DFT results

Q: What does rMS-RPBEl give for trigonal Fe2Ga2S5 (space group P-3m1, no. 164) (uniaxially strained by +2.4% along [11-20], zero transverse strain) (remark: not the ground state; doubtful: the gap is so narrow that the bands may be crossed or inverted)?
A: The computed band-gap energy is 0.11 eV.

Task: estimate the DFT-HSE06 result for TlLaTe2 (space group R3m).
Answer: computed smallest direct gap 2.454 eV

Q: What does DFT-PBEsol give for Ba2In2O5 (space group Ima2) (+2.4% uniaxial strain along [100]) (remark: doubtful)?
A: The mean electronic dielectric constant ε_∞ is 4.688 and the orientationally averaged refractive index in the long-wavelength limit is 2.165.

Task: estimate the DFT-HSE06 result for cubic potassium metatantalate (initial space group P4mm).
Answer: computed band-gap energy 3.09 eV
Measurements on it find a band gap of 3.5 eV (powder, diffuse reflectance).

Q: What does DFT (LDA) give for orthorhombic IrAl2 (space group Immm, no. 71)?
A: The E_form is -0.77 eV atom⁻¹.

Q: What does MACE-MPA-0 (machine-learned potential) give for Zr2CO (space group R-3m) (at 6 GPa)?
A: The volume is 12.4 Å3/atom.

Task: estimate the r2SCAN+D3(BJ)-ATM result for rhombohedral InGa2AlO6 (space group R-3, no. 148) (+0.75% (0001) biaxial strain).
Answer: volume 10.5 Å3/atom

Q: What does DFT-HSE06 give for rhombohedral Ge3Pb6C (space group R3m, no. 160)?
A: The volume is 31.0 Å3/atom.

Task: estimate the HSE12s result for monoclinic Cs2RbTlF4 (space group P2/m, no. 10) (remark: without LO-TO splitting).
Answer: highest-frequency Γ mode without LO–TO splitting 232 cm^-1

Task: estimate the DFT-PBEsol result for hexagonal Hf2Al (space group P63/mmc, no. 194) (cell parameters taken from Nb2Al).
Answer: intrinsic resistivity at 300 K 34.1 μΩ-cm

Task: estimate the MGGAC result for orthorhombic Al2In2P3Sb (space group Pmm2, no. 25).
Answer: electron effective mass 0.31 m₀

Task: estimate the DFT-PBEsol result for tetragonal Y2LuInO (space group P4/mmm, no. 123) (remark: doubtful).
Answer: electron-phonon interaction constant lambda 0.463

Q: What does MACE-MPA-0 (machine-learned potential) give for Zr2NbVN4 (space group P3m1) (remark: without LO-TO splitting)?
A: The highest-frequency Γ mode without LO–TO splitting is 602 cm^-1.

Task: estimate the rVV10 result for HfTi4S10 (space group C2/m) (+0.8% biaxial strain in the (001) plane).
Answer: volume 20.4 Å3/atom

Q: What does DFT-r2SCAN give for orthorhombic InSb (indium monoantimonide) (space group Cmcm, no. 63) (+3.6% (010) biaxial strain)?
A: The computed band-gap energy is 0.00 eV.
Experimentally, unstrained InSb (zincblende, F-43m) has a band gap of 0.18 eV (298 K).

Q: What does HSEsol give for triclinic Li2Tl2STeSe2 (space group P1, no. 1)?
A: The computed band-gap energy is 1.56 eV.

Task: estimate the revPBE0 result for half-Heusler TiPtGe (space group F-43m).
Answer: computed smallest direct gap 3.262 eV

Task: estimate the AM05 result for orthorhombic Ta4WMoCu2 (space group Amm2, no. 38).
Answer: average DOS within approximately ±0.2 eV of the Fermi level 0.772 states/eV per atom

Q: What does DFT-r2SCAN give for rhombohedral Cd4S2SeTe (space group R3m, no. 160) (uniaxially strained by +1.5% along [1-100], zero transverse strain)?
A: The frequency of the lowest Γ-point optical mode (negative values denote imaginary frequencies) is 25.36 cm^-1.

Q: What does RS-DDH give for monoclinic Na2YScTe4 (space group P2/m, no. 10)?
A: The computed band-gap energy is 1.70 eV.

Q: What does EAM (force field) give for monoclinic MoAu5 (space group P2/m, no. 10)?
A: The volume is 17.1 Å3/atom.

Task: estimate the DFT-r2SCAN result for triclinic AgMnInSe3 (space group P1, no. 1).
Answer: computed band-gap energy 0.69 eV

Q: What does DFT-r2SCAN give for monoclinic CdAlSiN3 (space group P21, no. 4) (-1.5% (100) biaxial strain)?
A: The frequency of the lowest Γ-point optical mode (negative values denote imaginary frequencies) is 116.8 cm^-1.

Q: What does DFT-PBEsol give for cubic MnCoNiIn (space group F-43m, no. 216)?
A: The θ_D from elastic constants is 392.7 K.

Task: estimate the PET-OMAD-S (machine-learned potential) result for WC-type NbN (space group P-6m2).
Answer: bulk modulus B_0 295 GPa
In the lab, NbN (hexagonal epsilon-NbN, P63/mmc) shows a bulk modulus of 373.3 GPa (ceramic, 300 K, ultrasonic interferometry).

Q: What does DFT-r2SCAN give for cubic TiIr6Rh (space group Fm-3m, no. 225)?
A: The E_form is -0.40 eV atom⁻¹.

Q: What does PET-OMat-S (machine-learned potential) give for trigonal GeSi10C (space group P3m1, no. 156)?
A: The E_form is 0.17 eV atom⁻¹.

Q: What does MACE-MPA-0 (machine-learned potential) give for Hf2CrN3 (space group Immm) (-0.75% biaxial strain in the (001) plane)?
A: The volume is 10.7 Å3/atom.

Q: What does DFT (LDA) give for orthorhombic In3AlSbP3 (space group Pmm2, no. 25)?
A: The computed smallest direct gap is 0.477 eV.

Task: estimate the PET-OMat-S (machine-learned potential) result for trigonal Sn2SiC (space group P3m1, no. 156) (under uniaxial strain of +1% in the [0001] direction).
Answer: volume 22.1 Å3/atom

Q: What does DFT-PBEsol give for BaSeBr (space group Immm)?
A: The computed smallest direct gap is 1.723 eV.

Q: What does HSE12 give for tetragonal Sc2PN (space group P4/mmm, no. 123) (under an applied pressure of 3 GPa)?
A: The volume is 14.8 Å3/atom.